DFT results

monoclinic CuMn(CO$_{3}$)$_{2}$ [P2$_{1}$/c] | r2SCAN+U | density 4.01 g/cc | energy above the convex hull of competing phases 1 meV/atom
monoclinic CrVCl$_{4}$ [C2/c] | PBE+U | altermagnetic (AM) stabilisation energy ΔE = min(E$_{non}$-AM) − min(E$_{AM}$) 7.4 meV per magnetic atom | mean altermagnetic band splitting 0.029 eV | maximum altermagnetic spin splitting 0.13 eV
Zn2AlPN4 [I-42m] | r2SCANh | total magnetic moment per atom 0.00 μB per atom
monoclinic BaPb$_{2}$O$_{3}$ [Cm] | r2SCAN+rVV10 | volume per atom 19.3 Å3/atom
orthorhombic TlF$_{3}$ [Pnma] | r2SCAN+rVV10 | volume per atom 12.2 Å3/atom; vs measured: volume = 12.40 Å³/atom (diffraction)
orthorhombic ThIr$_{3}$Si$_{2}$ [Imma] | r2SCAN | enthalpy of formation -1.02 eV/atom
tetradymite-type Hf$_{2}$PTe$_{2}$ | r2SCAN+rVV10 | calculated bandgap 0.00 eV
rutile NiO$_{2}$, no spin | r2SCAN+rVV10 | enthalpy of formation -0.82 eV/atom
Cs3Zn2CoF9 [R-3m] | r2SCAN+U (remark: the magnetic order is undecided) | largest local moment 2.63 μB | magnetisation μ$_{0M}$ 0.14 T | E(lowest non-FM order) − E(FM) 0.0 meV per magnetic atom
orthorhombic ordered Rb$_{0.25}$Li$_{0.75}$Br [Pmn2$_{1}$] | r2SCAN+rVV10 | density 3.05 g/cc | energy above the convex hull of competing phases 53 meV/atom | cohesive energy 3.20 eV/atom
trigonal NaCaYF$_{6}$ [P3] | HSE06 | volume per atom 12.3 Å3/atom
tetragonal InAlSiS$_{4}$ [I$\bar{4}$] | r2SCAN | density 2.76 g/cc | cohesive energy 4.08 eV/atom
rhombohedral CaGa$_{2}$Bi$_{2}$ [R$\bar{3}$m] | r2SCAN | volume per atom 30.0 Å3/atom
ThRh2Ge2 [I4/mmm] | r2SCAN | density 10.69 g/cc | energy above the convex hull of competing phases 23 meV/atom | cohesive energy 5.84 eV/atom | total DOS at the Fermi energy 0.64 per eV per atom
rhombohedral VO [R$\bar{3}$m] | r2SCAN+U | calculated direct gap E$_{g}$^dir 2.23 eV
orthorhombic Na$_{2}$MgGe [Cmcm] | PBE | density 2.22 g/cc | energy above the convex hull of competing phases 74 meV/atom | cohesive energy 1.93 eV/atom | total DOS at the Fermi energy 0.06 per eV per atom
tetragonal MnO [P4$_{2}$/mnm] | r2SCAN+U | calculated direct gap E$_{g}$^dir 1.16 eV
rhombohedral KMg$_{4}$BiP$_{2}$ [R$\bar{3}$m] | r2SCAN+rVV10 | total magnetic moment per atom 0.00 μB per atom
LiNiO2 [C2/m] | r2SCAN+U+rVV10 | density 4.90 g/cc | energy above the convex hull of competing phases 9 meV/atom; vs measured: LiNiO2 (R-3m): density = 4.8 g/cm³
cubic Ba$_{2}$HfWO$_{6}$ [Fm$\bar{3}$m] | r2SCAN | largest local moment 0.74 μB | magnetisation μ$_{0M}$ 0.00 T | Fermi-level spin polarization magnitude 0.0 % | E(lowest non-FM order) − E(FM) -72 meV per magnetic atom
monoclinic BaAu$_{2}$Se$_{2}$ [C2] | r2SCAN+rVV10 | density 8.05 g/cc | cohesive energy 3.97 eV/atom
MoN [R-3m] | r2SCAN | density 9.13 g/cc | cohesive energy 5.66 eV/atom | total DOS at the Fermi energy 0.423 per eV per atom; vs measured: MoN (hexagonal): density = 9.2 g/cm³ (298 K)
MnP-type CoP | r2SCAN | largest local moment 0.31 μB | magnetisation μ$_{0M}$ 0.15 T | Fermi-level spin polarization magnitude 53 % | E(lowest non-FM order) − E(FM) 7 meV per magnetic atom
RbZn4As3 [P63/mmc] | r2SCAN+rVV10 | shear modulus μ 29 GPa | elastic modulus (E) 74 GPa